[r²SCAN] Ta4MoFe (P4/mmm): D_calc = 14.82 g/cm³, formation energy ΔEcp relative to the most competing phases = 17 meV per atom, cohesive energy = 7.08 eV/atom, DOS(EF) = 0.56 per eV per atom
[r²SCAN] α-Zn2V2O7 (C2/c): D_calc = 3.95 g/cm³, formation energy ΔEcp relative to the most competing phases = -20 meV per atom, cohesive energy = 5.17 eV/atom
[r2SCAN with spin-orbit coupling, self-consistent] epsilon-Fe3C: MAE per unit volume K in r2SCAN with self-consistent spin-orbit coupling = 1.29 MJ/m³, magnetocrystalline anisotropy energy per magnetic site in r2SCAN with self-consistent spin-orbit coupling = 0.110 meV
[r²SCAN] Fe4Pt (I4/mmm), (102) surface: surface energy per unit area = 2.24 J/m²
[PBEsol+DMFT at 600 K with a fixed double counting, paramagnetic] Ti2NbTl (Cmcm), double counting: fixed, bands: pbesol, kelvin: 600: PM-state E_gap (DMFT) = 0.0 eV, m*/m_band (DMFT) = 1.22, γ per formula unit (DMFT) = 12.0 mJ/(mol K²), maximum persistent local magnetic moment along one axis in the paramagnetic state (DMFT) = 0.21 μ_B, maximum instantaneous local moment along a single axis (DMFT) = 1.74 μ_B
[r²SCAN] TiMoAs2 (Pmc2_1): rigidity modulus = 86 GPa, Young's modulus (Y) = 215 GPa
[HSE06] anti-K2NiF4-type Ca4As2O: calculated minimum direct band gap = 2.19 eV
[r²SCAN] Ga4GeSb2Se (I-42m), (102) surface: surface energy per unit area = 0.58 J/m²
[r²SCAN] C15 TaCo2 (Fd-3m): average volume per atom = 12.8 Å³/atom; vs experimental value: volume 12.59 Å³/atom (diffraction)
[r²SCAN] half-Heusler ZrPtPb: energy of the ZrBeSi-type phase relative to this phase = 319 meV per atom
[r²SCAN] Sc3TiO6 (R-3), (11-23) surface (remark: may be polar): surface energy per unit area = 1.38 J/m²
[G0W0 from r2SCAN (with r2SCAN's spin-orbit coupling added)] SrCa5O6 (C2/m): calculated direct bandgap Eg,dir (G0W0 with SOC) = 6.60 eV, smallest vertical gap minus band gap by single-shot GW including spin-orbit effects = 0.32 eV
[HSE06+D3] CuBe2GaTe4 (I-42m): calculated minimum direct band gap = 2.35 eV, calculated band gap with SOC = 1.26 eV, D_calc = 5.80 g/cm³, formation energy ΔEcp relative to the most competing phases = 19 meV per atom
[r2SCAN+rVV10] MgAl2SiN4 (Pmn2_1), (230) surface: surface energy per unit area = 2.43 J/m²
[r2SCAN+rVV10] AgCd2InSe4 (I-42m): calculated minimum direct band gap = 0.64 eV
[r²SCAN] Al2GeTe (I-42d): average volume per atom = 26.8 Å³/atom
[HSE06] Ga2AlN3 (Imm2): calculated VBM–CBM gap = 3.77 eV; vs experimental value: Ga2AlN3 (alloy, P63mc): band gap 4.09 eV (film, photoluminescence peak)
[r2SCAN+U] Tl2MoF5 (Pnma): total magnetic moment per atom = 0.00 μB per atom
[r2SCAN+rVV10] BiInTe (R-3m): B0 = 26 GPa
[spin-polarised G0W0 from HSE06 (with r2SCAN+U's spin-orbit coupling added)] CuMnVO4 (Cmcm): energy separation between spin-up and spin-down conduction band minima from one-shot GW on HSE06 with spin-orbit interaction = 0.00 eV, G0W0(HSE06) quasiparticle gap including SOC = 2.44 eV, HSE06+G0W0+SOC energy of the lowest empty d level relative to the conduction band minimum = 0.00 eV
[r2SCAN+rVV10] CaFeC (P4/nmm), (001) surface: surface energy per unit area = 0.76 J/m²
[r2SCAN+rVV10] CaPbTe2 (R-3m), (10-11) surface: surface energy per unit area = 0.53 J/m²
[r²SCAN] NaBaAlH6 (F-43m): B0 = 32 GPa
[r²SCAN] Ca2AlCrO5 (Ima2), (110) surface: surface energy per unit area = 1.58 J/m²
[r²SCAN] Mo2S3 (P21/m) (remark: the magnetic order is undecided): maximum local magnetic moment = 0.10 μ_B, saturation magnetization = 0.02 T, magnitude of the spin polarisation of the Fermi-level density of states = 33 %, energy change from FM to the most stable non-FM ordering = 4 meV per magnetic atom
[r²SCAN] GeMoO4 (C2/m), (001) surface: surface energy per unit area = 0.90 J/m²
[HSE06] CePa2O7 (Immm): calculated minimum direct band gap = 2.51 eV, D_calc = 10.12 g/cm³, formation energy ΔEcp relative to the most competing phases = 178 meV per atom
[r²SCAN] β-YF3: D_calc = 5.06 g/cm³, formation energy ΔEcp relative to the most competing phases = -1051 meV per atom, cohesive energy = 6.18 eV/atom; vs experimental value: density 5.069 g/cm³, cohesive energy 6.14 eV per atom (heats of formation)
[r²SCAN] CuGaSnS4 (I-4): D_calc = 4.10 g/cm³, formation energy ΔEcp relative to the most competing phases = 32 meV per atom, cohesive energy = 3.70 eV/atom
[PBEsol+DMFT at 600 K with a fixed double counting, paramagnetic] MnGa4 (Pnnm): PM-state E_gap (DMFT) = 0.0 eV, DMFT local moment μ_loc (instantaneous) = 3.657 μ_B, long-time local moment from DMFT = 3.50 μ_B; vs experimental value: MnGa4 (Im-3m): band gap 0 eV (a metal, no gap)
[r²SCAN] Th2Ni2Pd (P4/mbm), (210) surface, NSP calculation: surface energy per unit area = 1.43 J/m²
[r²SCAN] V5Si3N (P6_3/mcm), (0001) surface: surface energy per unit area = 2.51 J/m²